1. MnNi7 (Fm-3m), interstitial N: r2SCAN E_bind (single N interstitial) -0.75 eV, change in cell volume induced by one extra nitrogen atom 8.7 Å3, change in the cell's net magnetic moment due to a single nitrogen interstitial -0.23 μ_B
2. Sc6CN2 (C2/m), (10-1) surface: r2SCAN workfunction 3.4 eV
3. ordered Sb2Se1.5S1.5 (Pmc21): HSE06 theoretical E_gap 1.5 eV [lab value: Sb2Se1.5S1.5 (alloy, Pnma): band gap 1.33 eV (nanostructure, optical absorption)]
4. CaSnF6 (R-3): r2SCAN rigidity modulus 13 GPa, Young's modulus (Y) 24 GPa